First-principles data

BEEF-vdW gives Rb$_{3}$Ag$_{2}$AuCl$_{6}$ (C2/m) (remark: doubtful) a hole eff. mass (directional harmonic avg.) of 4.473 m0.

PET-OMat-S+D3(BJ) (machine-learned potential) gives Al5BN6 (P31m) an average volume per atom of 10 A^3/atom.

HSE predicts that AgF (P6$_{3}$/mmc) (-2.4% (0001) biaxial strain) (remark: doubtful: it relaxed to a cell whose proportions differ from the given one's by over 8%; without LO-TO splitting) has a top zone-centre optical mode of 332 cm-1.

TASK predicts that Cs$_{2}$AgRhCl$_{6}$ (Fm$\bar{3}$m) has a hole eff. mass (directional harmonic avg.) of 3.562 m0.

r²SCAN predicts that Nb2Ru (P4/mmm) has a density ρ of 9.623 g/cm^3, an average nearest-neighbour interatomic distance of 2.762 angstrom, a unit-cell parameter a of 3.207 angstrom, a lattice parameter c of 9.628 angstrom and a ⟨d$_{NN}$⟩ (Nb site, 8-fold coordination) of 2.781 angstrom.

PET-OMat-S (machine-learned potential) gives Mg$_{6}$GeO$_{8}$ (Fm$\bar{3}$m) a lowest zone-center optical phonon frequency (negative if imaginary) of 196.8 cm-1, a directionally averaged lattice thermal conductivity κ$_{L}$ at 300 K of 11.80 W/(m·K) and an average κ$_{L}$ at 300 K (isotopically pure) of 12.07 W/(m·K).

HSE gives ordered In0.75Al0.25Bi (R3m) (on the lattice of In3AlSb4) a computed VBM–CBM gap of 0.0 eV.

BEEF-vdW predicts that ZrNb$_{2}$C$_{2}$ (R$\bar{3}$m) has a computed VBM–CBM gap of 0.0 eV.

r²SCAN gives SrCaPbSnO6 (Pc) an average electronic part of the relative permittivity of 4.732 and a long-wavelength refractive index n$_{∞}$ averaged over polarisation directions of 2.175.

rVV10 predicts that h-BN (P63/mmc) has a lowest zone-center optical phonon frequency (negative if imaginary) of 46.85 cm-1, a directionally averaged lattice thermal conductivity κ$_{L}$ at 300 K of 226.7 W/(m·K), a κ$_{L}$ (⊥ c, 300 K) of 336.8 W/(m·K), a κ$_{L}$,c(300 K) of 6.412 W/(m·K) and an average κ$_{L}$ at 300 K (isotopically pure) of 277.1 W/(m·K). Measurements on it find a thermal conductivity of 20 W/(m K) (α (hexagonal), ceramic), a thermal conductivity of 602 W/(m K) (h-BN, in the basal plane, 298 K, trilayer, uncertainty 247) and a thermal conductivity of 4.8 W/(m K) (along c, 295 K, time-domain thermoreflectance).

HSE predicts that LaFeGe (I41md) (remark: not the ground state) has an average volume per atom of 24 A^3/atom.

SevenNet-l3i5+D3(BJ) (machine-learned potential) gives As$_{2}$Se$_{3}$ (P$\bar{3}$m1) (+1.6% (0001) biaxial strain) (remark: without LO-TO splitting) a top zone-centre optical mode of 259 cm-1.

PET-MAD-S 1.6+D3(BJ) (machine-learned potential) predicts that white P (P$\bar{1}$) (under 0.5 GPa) has a lowest zone-center optical phonon frequency (negative if imaginary) of 24.22 cm-1.

HSE gives In$_{5}$NP$_{2}$As$_{2}$ (R3m) (under 2 GPa) an average volume per atom of 24 A^3/atom.

r²SCAN gives Sn$_{2}$Ge$_{7}$Si$_{3}$ (P3m1) ([1$\bar{1}$00]–[11$\bar{2}$0] shear strain: +4.5%) an average nearest-neighbour interatomic distance of 2.448 angstrom, a minimum first-shell distance around Si of 2.362 angstrom and a maximum first-shell Si–neighbour separation r$_{max}$ of 2.550 angstrom.

OFR2 predicts that La2AgAuIn2Ga4 (C2) has an average volume per atom of 22 A^3/atom.

HSE06+D3(BJ) gives trigonal Zr2SSeTe2 (P3m1, No. 156) a lowest zone-center optical phonon frequency (negative if imaginary) of 33.02 cm-1.

r²SCAN predicts that LaScO$_{3}$ (P2$_{1}$/m) (remark: doubtful) has a hole eff. mass (directional harmonic avg.) of 2.122 m0.

r²SCAN predicts that Tl$_{2}$BiOF$_{5}$ (I4mm) (remark: doubtful) has a hole eff. mass (directional harmonic avg.) of 1.313 m0.

HSE predicts that Ni3Cu (I4/mmm) has a computed VBM–CBM gap of 0.0 eV.

rev-vdW-DF2 gives SnBiO$_{2}$I (I4mm) an elastic stiffness coefficient c$_{33}$ of 33.49 GPa, an elastic stiffness coefficient c$_{44}$ of 23.21 GPa and a Hill-averaged Poisson ratio of 0.242.

GGA-PBEsol predicts that InAu$_{2}$AsS$_{4}$ (P1) (under 2 GPa) (remark: doubtful) has a cell length b of 6.017 angstrom and a volume change of -12.65 %.

GGA-PBEsol predicts that Ca$_{3}$ZnO (Pm$\bar{3}$m) (remark: without LO-TO splitting) has a top zone-centre optical mode of 277 cm-1.

GGA-PBEsol predicts that Mg$_{2}$ZnO$_{3}$ (I4/mmm) (under uniaxial strain of +2.4% in the [110] direction) has a lowest zone-center optical phonon frequency (negative if imaginary) of 139.6 cm-1, a directionally averaged lattice thermal conductivity κ$_{L}$ at 300 K of 16.07 W/(m·K), a κ$_{L}$ (⊥ c, 300 K) of 18.17 W/(m·K) and an average κ$_{L}$ at 300 K (isotopically pure) of 16.46 W/(m·K).